{"compound": "Sn₃InO", "space_group": "Pm-3m", "system": "(001)-plane biaxial strain: -1%", "method": "SevenNet-l3i5 (machine-learned potential)", "volume [Å³/atom]": 23}
{"compound": "ZnCd₂", "space_group": "Fm-3m", "method": "PET-OMat-S (machine-learned potential)", "bulk modulus [GPa]": 44}
{"compound": "CdZr₂N", "space_group": "R-3m", "system": "at the lattice parameters of MgZr₂N", "method": "DFT-PBEsol", "density of states within about 0.2 eV of the Fermi level [states/eV per atom]": 0.655, "mean Fermi velocity [10⁵ m/s]": 3.619, "Drude plasma energy (mean over directions) [eV]": 4.100, "Drude plasma energy (in the basal plane) [eV]": 4.313, "Drude plasma energy (along c) [eV]": 3.638, "resistivity times mean free path, ρλ (mean over directions) [10⁻¹⁶ Ω m²]": 12.80}
{"compound": "BiO₂", "space_group": "C2/c", "system": "under uniaxial strain of +3% in the [001] direction", "method": "hybrid DFT (HSE06)", "volume [Å³/atom]": 15, "experiment": "unstrained BiO2 (C2/c): volume 13.98 Å³/atom (diffraction)"}
{"compound": "Ag₂PbSe₂O₈", "space_group": "R-3m", "method": "hybrid DFT (HSE06)", "computed smallest direct gap [eV]": 3.985}
{"compound": "NbRu3B", "space_group": "Pm-3m", "method": "HISS+SOC", "computed band gap [eV]": 0.0}
{"compound": "HfS₃", "space_group": "P2₁/m", "system": "under uniaxial strain of -4.5% in the [010] direction", "method": "PBEsol on HSE06 bands with spin–orbit coupling", "electron mobility at 300 K (mean over directions) [cm²/(V s)]": 100.3, "electron mobility at 300 K (along the stress) [cm²/(V s)]": 162.2, "electron mobility at 300 K (across the stress, on average) [cm²/(V s)]": 69.38, "hole mobility at 300 K (mean over directions) [cm²/(V s)]": 48.71, "hole mobility at 300 K (along the stress) [cm²/(V s)]": 107.0, "hole mobility at 300 K (across the stress, on average) [cm²/(V s)]": 19.59}
{"compound": "BaB2SiS6", "space_group": "P1", "method": "DFT (r2SCAN)", "remark": "without LO-TO splitting", "highest zone-center phonon frequency [cm-1]": 703}
{"compound": "AcAgOSe", "space_group": "P4/nmm", "system": "(110)-plane biaxial strain: +1%", "method": "hybrid DFT (HSE06)", "computed smallest direct gap [eV]": 1.937}
{"compound": "CuCdAs", "space_group": "P63mc", "method": "HSEsol", "density of states within about 0.2 eV of the Fermi level [states/eV per atom]": 0.031, "shear modulus (Hill average) [GPa]": 24.11, "Young's modulus (Hill average) [GPa]": 65.00, "elastic constant C11 [GPa]": 134.1, "elastic constant C12 [GPa]": 59.45, "elastic constant C13 [GPa]": 39.41}
{"compound": "InGa₃AlSb₅", "space_group": "R3m", "system": "+2% biaxial strain in (0001), no Poisson relaxation", "method": "DFT-PBEsol", "lowest optical phonon at the zone centre (negative if imaginary) [cm⁻¹]": 29.87}
{"compound": "CaCo₂BP", "space_group": "I4mm", "method": "DFT-PBEsol", "remark": "without LO-TO splitting", "highest zone-center phonon frequency [cm-1]": 534}